Calculated properties

At the r²SCAN level, In3As2Sb (space group Immm) (+2% biaxial strain in the (001) plane) shows an a-axis length of 4.113 Å, a lattice parameter b of 5.968 Å, a unit-cell edge length c of 12.35 Å, a density of 6.752 g/cm³, a mean nearest-neighbour (NN) spacing of 2.838 Å and a minimum first-shell distance around As of 2.787 Å.
According to DFT-LDA, Co4As4Te3Se (space group R3, No. 146) (same cell size and shape as Ir4As4Te3Se) has a computed lowest direct band-gap energy E_dir of 0.579 eV.
At the HSE06+D3 level, C3H9ClPb (space group P2_1/m, No. 11) shows a volume per atom of 12.0 Å³ per atom.
At the BLYP+D3 level, Cs2KAg3O6 (space group C2/m, No. 12) (remark: doubtful) shows a hole eff. mass (directional harmonic avg.) of 2.070 mₑ.
According to rev-vdW-DF2, FeTeCl7 (space group P1, No. 1) (P = 4 GPa) has a net magnetization of 0.56 μ_B/atom.
At the rev-vdW-DF2 level, CO2 (space group Pbcn, No. 60) shows a volume per atom of 14.6 Å³ per atom. Measurements on CO2 (Pa-3) find a volume of 14.82 Å³/atom (150 K, diffraction).
According to SCAN0, Zr2PdS6 (space group P-1, No. 2) (same cell size and shape as Ti2PdS6) has a computed electronic band gap of 1.65 eV.
According to DFT-LDA, InGaSbAs (space group Pm) has an E_f of -0.16 eV/atom.
At the GGA-PBEsol level, dolomite-type MgCdC2O6 (space group R-3) (-4.5% uniaxial strain along [11-20], other dimensions held) shows an electron band mass of 0.93 mₑ.
According to GGA-PBEsol, Ba2CoCuN (space group P4/mmm) (on the lattice of Ba2CoAuN) (remark: doubtful) has a maximum local spin moment of 0.000 μB.
According to MACE-MPA-0 (machine-learned potential), Zr2InB (space group R-3m, No. 166) has a bulk modulus B of 73 GPa.
According to GGA-PBEsol, Ti6ZnSn (space group P4/mmm) (-3% uniaxial strain along [001]) has an average DOS within approximately ±0.4 eV of the Fermi level of 1.294 states/eV per atom, an E(ε) − E(0) of 3.039 meV/atom and a uniaxial stress σ (positive in tension) of -1.677 GPa.
According to PET-OMat-S (machine-learned potential), La2PdNiSb2 (space group P-6m2) (remark: without LO-TO splitting) has an ω_max(Γ) of 199 1/cm.
According to r²SCAN, LaNbS4 (space group I4_1/a, No. 88) (remark: doubtful: the cell is unstable against strain in DFT) has an elastic stiffness coefficient c11 of 94.95 GPa, an elastic stiffness coefficient c12 of 53.07 GPa, an elastic stiffness coefficient c13 of 45.51 GPa, an elastic stiffness coefficient c33 of 81.22 GPa and an elastic stiffness coefficient c44 of 15.25 GPa.
According to GGA-PBEsol, CoNi2Pd (space group P4/mmm, No. 123) (-2% biaxial strain parallel to (001)) has a volume per atom of 11.3 Å³ per atom.
According to r²SCAN, Ru2Rh2Cu2AlGa (space group P4mm, No. 99) has a volume per atom of 13.1 Å³ per atom.